Q: What does MACE-MPA-0 (machine-learned potential) give for RhIrP$_2$S$_2$ [#4]?
A: The shear modulus (Hill average) is 103.1 GPa, the Young's modulus (Hill average) is 257.9 GPa, the highest zone-centre vibration of the computed cell is 410.7 cm⁻¹, the energy of mixing from IrPS and RhPS in the P213 structure is 1.125 meV/atom, the Poisson's ratio (Hill average) is 0.250 and the longitudinal speed of sound in a polycrystal is 6.453 km/s.

Q: What does vdW-DF3-opt2 give for Y2Pd4AlGa3 [Amm2]?
A: The formation energy is -0.8 eV/atom.

Q: What does PET-OMat-S (machine-learned potential) give for PtK$_2$S$_2$ [#71] (+2% (010) biaxial strain)?
A: The energy relative to the unstrained cell is 5.521 meV/atom and the mean in-plane stress, positive in tension is 1.716 GPa.

Task: estimate the DFT (PBEsol) result for MgGeP$_2$O$_8$ [#12].
Answer: formation energy -2.3 eV/atom

Task: estimate the optPBE-vdW result for Zn$_3$HgBeS$_3$Te$_2$ [#8].
Answer: volume 24 Å³/atom

Task: estimate the hybrid DFT (HSE06) result for V$_2$ZnO$_6$ [#5] (-1.5% (100) biaxial strain).
Answer: calculated band gap 4.0 eV
In experiments on unstrained V2ZnO6 (C2/m), the band gap is 2.09 eV (powder, diffuse reflectance).

Task: estimate the DFT (PBEsol) result for FeCr$_3$W$_2$ [#38] (cell parameters taken from W$_2$Cr$_3$Mo).
Answer: density of states within about 0.2 eV of the Fermi level 1.003 states/eV per atom, spin polarisation near the Fermi level 34.61 % and largest spin moment on one atom 1.882 μB

Task: estimate the DFT (PBEsol) result for SrMgAgSn2 [I-4m2] (-1.5% uniaxial strain along [001]).
Answer: volume 26 Å³/atom

Task: estimate the DFT (PBEsol) result for Cd$_2$SeTe [#160] (ε_[0001] = -2%, uniaxial).
Answer: energy relative to the unstrained cell 2.116 meV/atom and uniaxial stress, positive in tension -1.062 GPa

Q: What does DFT (LDA) give for Fe5Al2 [R-3m] (remark: doubtful: it includes the strain energy of another functional's geometry)?
A: The formation energy is -0.2 eV/atom.

Task: estimate the MS1 result for WMgO$_4$ [#88] (remark: doubtful).
Answer: hole mass (harmonic mean over directions) 1.912 m_e

Task: estimate the HISS+SOC result for CsSiTe$_3$ [#2].
Answer: calculated band gap 2.0 eV

Task: estimate the DFT (PBEsol) result for PtNa$_2$S$_2$ [#36].
Answer: lowest optical phonon at the zone centre (negative if imaginary) 26.80 cm⁻¹, mean electronic relative permittivity 6.486 and long-wavelength refractive index (mean over directions) 2.547

Task: estimate the DFT (PBEsol) result for NbV$_3$N$_4$ [#25] (cell parameters taken from Ta$_3$NbN$_4$).
Answer: mean distance to the nearest neighbour 2.191 Å and mean distance from the V site to its 6 nearest neighbours 2.204 Å

Q: What does DFT (PBEsol) give for Ni$_2$FeTe$_4$ [#12] (remark: without LO-TO splitting)?
A: The highest zone-center phonon frequency is 214 cm-1.

Task: estimate the OFR2 result for Bi$_2$O$_2$S [#58].
Answer: formation energy -1.0 eV/atom